At the r2SCAN level, NiLi₂H₄ in P4/mmm shows a volume of 8.1 Å³ per atom.
At the r2SCAN+rVV10 level, magnesium dihydride in Pbcn shows a volume of 9.9 Å³ per atom. In experiments on MgH2 (P42/mnm), the volume is 10.27 Å³/atom (diffraction).
At the PBEsol level, ScF3 in Pm-3m shows a volume of 16.2 Å³ per atom. When it is measured, the volume is 16.15 Å³/atom (300 K, diffraction).
At the r2SCAN level, Rh₃W₂Ta₃Si₄ in Pm shows a volume of 14.6 Å³ per atom.
At the r2SCAN+rVV10 level, Cu₃Te₂Se in Cmcm shows a volume of 23.2 Å³ per atom.
At the r2SCAN level, hexagonal trirubidium antimonide shows a volume of 49.3 Å³ per atom.
At the r2SCAN+rVV10 level, Li11Cd7Sn2As8 in P-4m2 shows a volume of 20.3 Å³ per atom.
At the r2SCAN level, Ir₂TiLi in I4/mmm shows a volume of 13.5 Å³ per atom.
According to r2SCAN, InCd₃ in Pm-3m has a volume of 22.8 Å³ per atom.
At the r2SCAN+rVV10 level, Cs₂PoBr₆ in Fm-3m shows a volume of 36.5 Å³ per atom. As measured, it has a volume of 36.87 Å³/atom (diffraction).
According to HSE06, Al₂BeSiN₄ in I-4 has a volume of 9.3 Å³ per atom.
At the r2SCAN level, Al₁₈V₂Mg₃ in Fd-3m shows a volume of 16.5 Å³ per atom.